Crystal, Symmetry, System, experiment, Method, Remark, Calculated VBM–CBM gap [eV]
zirconium titanium sulfide ZrTiS4, P-3m1, -2.25% equibiaxial strain in (0001), -, PBEsol0, -, 1.5
RbCsO6, Cmmm, -, -, HSE03, -, 0.0
NaRhS2, P-3m1, -, -, DFT-HSE06, -, 2.1
La2SeO5, Aem2, -, -, DFT-HSE06, -, 4.9
CsBaCO3F, P-6m2, -, -, mBJ, -, 7.0
K4H2ClBr, P2/m, 4 GPa, -, DFT-HSE06, -, 5.2
VRh intermetallic, Cmmm, -, -, MS2, -, 0.0
Cs2SrZnBi2 intermetallic, P-4m2, -, -, HSE12, -, 0.7
SrOF, C2/m, -, -, DFT-r2SCAN, -, 3.9
lithium barium copper oxide LiBa2CuO4, P4/mmm, -, -, optB88-vdW, doubtful: the gap is so narrow that the bands may be crossed or inverted, 0.1
potassium indium chloride KInCl2, R-3m, -, -, DFT-r2SCAN, -, 1.3
lanthanum nickel carbide, Amm2, -, "band gap 0 eV (a metal, no gap)", DFT-HSE06, -, 0.0
ZrRu2Sn, Fm-3m, -0.5% biaxial strain in the (001) plane, -, HISS, doubtful, 0.8
AgPN2, I-42d, 12 GPa, -, DFT-HSE06, -, 3.6
gallium(III) oxide, C2/m, -, "Ga2O3 (β, C2/m): band gap 4.8 eV (298 K)", DFT-PBEsol, -, 1.2
Ti4AuCu intermetallic, P4/mmm, constrained to the Ti4NiCu lattice, -, DFT-HSE06, -, 0.0
VFe2Cu intermetallic, I-4m2, -, -, DFT-r2SCAN, doubtful, 0.0
zirconium vanadium boride ZrV2B2, I4/mmm, -, -, DFT-r2SCAN, -, 0.0
scandium aluminum nitride Sc2AlN3, I4/mmm, +1.5% uniaxial strain parallel to [001], -, DFT-HSE06, -, 1.4
scandium indium nitride ScInN2, R-3m, -, -, DFT-HSE06, -, 2.2
titanium molybdenum palladium germanide Ti2MoPd3Ge3, Amm2, -, -, DFT-HSE06, -, 0.0
Cd2TiSe2S2, Fmm2, constrained to the Cd2SnSe2S2 lattice, -, WC, -, 1.1
SnHf2SiO8, Cmmm, constrained to the SnGe2SiO8 lattice, -, DFT-HSE06, -, 4.2
YInSc2Te2, P4mm, -0.8% biaxial strain in the (001) plane, -, DFT-HSE06, -, 0.0
LiCa2AsO, P4/mmm, -, -, DFT (LDA), -, 0.3
Sr3Lu2O5Te, P4/mmm, -, -, DFT-PBEsol, -, 2.1
In2Ga2PSb3, Cm, 1.5 GPa, -, DFT-HSE06, -, 0.8
Bi2Te2O7, C2/m, +1% uniaxial strain parallel to [100], -, DFT-HSE06, -, 3.7
Ta2NbRu6Pt3 intermetallic, C2/m, -, -, DFT-r2SCAN, -, 0.0
Si3Ge2Sn, I-4m2, "+2.4% uniaxial strain along [001], other dimensions held", -, B3LYP, -, 1.4
LaCr2Si2C, P4/mmm, +0.5% uniaxial strain along [001], -, DFT-HSE06, -, 0.0
Mg4SnSiO8, I-4, -, -, DFT-r2SCAN, -, 3.6